Simulation summary

Q: What does GGA-PBEsol give for MgPd5 intermetallic (No. 65)?
A: The mean atomic volume is 15 Å^3/atom.

Task: estimate the r²SCAN+SOC result for La3Sb2S (No. 164).
Answer: DOS within ~0.2 eV of EF 0.360 states/eV per atom

Task: estimate the PET-OMAD-S (machine-learned potential) result for Y2VAsO8 (No. 119) (remark: without LO-TO splitting).
Answer: highest optical phonon frequency at Γ 882 cm⁻¹

Q: What does LAK give for CaLu2Ru intermetallic (No. 123)?
A: The mean atomic volume is 28 Å^3/atom.

Task: estimate the PBEsol+SOC result for VW2CN2 (No. 5) (at 5 GPa).
Answer: DOS within ~0.2 eV of EF 0.328 states/eV per atom

Q: What does r²SCAN give for AgInSe2O8 (No. 12)?
A: The mean atomic volume is 15 Å^3/atom.

Q: What does PBEsol+SOC give for Cs2KMoBr6 (cesium potassium molybdenum bromide) (No. 225) (on the lattice of Cs2KMoCl6)?
A: The maximum local spin moment is 2.349 μ_B and the largest magnitude of the atomic orbital moment μL is 0.017 μ_B.

Q: What does WC give for ScTiRh intermetallic (No. 189)?
A: The DOS within ~0.2 eV of EF is 1.238 states/eV per atom.

Task: estimate the HSE06 result for Sc2Ag3 intermetallic (No. 139) (at 10 GPa).
Answer: min. optical phonon freq. at Γ (imag. as negative) 107.6 cm⁻¹

Task: estimate the GGA-PBEsol result for HgBeZn2S2Se2 (P2) (+4.5% shear strain between [001] and [010]).
Answer: min. optical phonon freq. at Γ (imag. as negative) 47.06 cm⁻¹

Task: estimate the GGA-PBEsol result for NbPdSi (I4mm).
Answer: room-temperature resistivity 65 uOhm cm

In experiments on CuBiS2 (Pnma) at ambient pressure, the thermal conductivity is 0.5 W/(m K) (300 K).
Q: What does r²SCAN give for CuBiS2 (Pnma) (at 1.5 GPa)?
A: The min. optical phonon freq. at Γ (imag. as negative) is 25.77 cm⁻¹, the average lattice thermal conductivity at 300 K is 3.107 W m-1 K-1 and the average κL at 300 K (isotopically pure) is 3.112 W m-1 K-1.

Task: estimate the r²SCAN+SOC result for Ag3Al5 (P4mm).
Answer: mean atomic volume 16 Å^3/atom

Q: What does LDA give for Ca3In2Ga intermetallic (No. 65)?
A: The calculated band-gap energy is 0.0 eV.

Task: estimate the mBEEF result for ZrPt8 intermetallic (No. 139).
Answer: DOS within ~0.4 eV of EF 0.822 states/eV per atom

Q: What does PET-OMat-S (machine-learned potential) give for V2IrC (vanadium iridium carbide) (No. 160) (-0.5% uniaxial strain along [11-20]) (remark: without LO-TO splitting)?
A: The highest optical phonon frequency at Γ is 725 cm⁻¹.

Task: estimate the PET-OMAD-S (machine-learned potential) result for Zn4SSe3 (P-43m).
Answer: average lattice thermal conductivity at 300 K 15.60 W m-1 K-1 and average κL at 300 K (isotopically pure) 16.21 W m-1 K-1

Q: What does HSE03 give for RbNa2Ce3S6 (rubidium sodium cerium sulfide) (No. 12)?
A: The maximum local spin moment is 0.982 μ_B and the mixing enthalpy with respect to R-3m RbCeS2 and R-3m NaCeS2 is 29.93 meV atom⁻¹.

Q: What does r²SCAN+SOC give for CuGaZn intermetallic (No. 129) (on the lattice of CuGaAl)?
A: The DOS within ~0.2 eV of EF is 0.321 states/eV per atom.

Q: What does r²SCAN+rVV10 give for SrCuAsF (No. 129) (+1.12% shear strain between [100] and [001])?
A: The DOS within ~0.2 eV of EF is 0.352 states/eV per atom, the elastic strain energy is 0.316 meV atom⁻¹ and the stress in shear is 0.507 GPa.

Task: estimate the PET-MAD-S 1.6 (machine-learned potential) result for Ti2MoPd (P4/mmm).
Answer: mean atomic volume 16 Å^3/atom

Q: What does GGA-PBEsol give for CuGaC4N4 (P-43m) (+1.5% uniaxial strain along [111], other dimensions held)?
A: The min. optical phonon freq. at Γ (imag. as negative) is 79.31 cm⁻¹, the average high-frequency dielectric constant is 2.878, the orientationally averaged refractive index in the long-wavelength limit is 1.696 and the birefringence Δn (ne − no) is 0.010.

Q: What does r²SCAN+D3(BJ) give for ordered Mg0.4Zn0.6S0.2Se0.8 (No. 160)?
A: The average high-frequency dielectric constant is 5.293, the orientationally averaged refractive index in the long-wavelength limit is 2.301 and the birefringence Δn (ne − no) is -0.043.

Task: estimate the HSE06@PBE result for alpha-lithia (+1.5% uniaxial strain along [111]).
Answer: calculated minimum direct band gap 7.009 eV